[DFT (r2SCAN)] tetragonal cesium lead bromide in I4/mcm, (110)-plane biaxial strain: +1.6%: average volume per atom = 41.7 Å³/atom; vs experiment: unstrained CsPbBr3 (Pnma): volume 39.83 Å³/atom (diffraction)
[DFT (r2SCAN)] ScGa2 in Cmcm: density of electronic states g(E) within roughly 0.2 eV on either side of the Fermi level = 0.511 states/eV per atom
[DFT (PBEsol)] orthorhombic PdSe2F in C222_1, +3% [100] uniaxial strain: calculated VBM–CBM gap = 0.00 eV
[hybrid DFT (HSE06)] Pb3Sn2SeTe4 in R-3m, +0.8% biaxial strain in the (11-20) plane: c-axis lattice parameter = 55.76 angstrom, density ρ = 7.318 g/cm3, avg. NN distance rNN = 3.167 angstrom, shortest Se–neighbor distance in the first coordination shell = 3.112 angstrom, longest Se bond length in the first coordination shell = 3.145 angstrom, strain perpendicular to the (11-20) plane = -0.513 %
[hybrid DFT (HSE06)] tetragonal AgAl3As2Te2 in P-4m2: calculated direct gap Eg,dir = 1.695 eV
[SCAN] tetragonal Ir3Ga2Al in P4/mmm: calculated VBM–CBM gap = 0.00 eV
[DFT (r2SCAN)] monoclinic ordered Mg0.5Hg0.5Se in P2_1/m (remark: without LO-TO splitting): top zone-centre optical mode = 316 cm-1
[PBEsol+SOC] monoclinic ordered Ge0.125Si0.875 in Cm, (001)-plane biaxial strain: -2.4% (remark: without LO-TO splitting): top zone-centre optical mode = 521 cm-1
[optPBE-vdW] vulcanite copper monotelluride: calculated VBM–CBM gap = 0.00 eV
[SevenNet-0 (machine-learned potential)] monoclinic Zr2CoGe in P2_1/m: average volume per atom = 18.1 Å³/atom
[vdW-DF-cx] ZnGeN2 in R3m: calculated VBM–CBM gap = 0.00 eV; vs experiment: ZnGeN2 (beta-NaFeO2-type orthorhombic, Pna21): band gap 3.4 eV (powder, UV-vis diffuse reflectance)
[DFT (PBEsol)] rhombohedral InGa4PAs4 in R3m, pressurized to 3 GPa: average volume per atom = 22.3 Å³/atom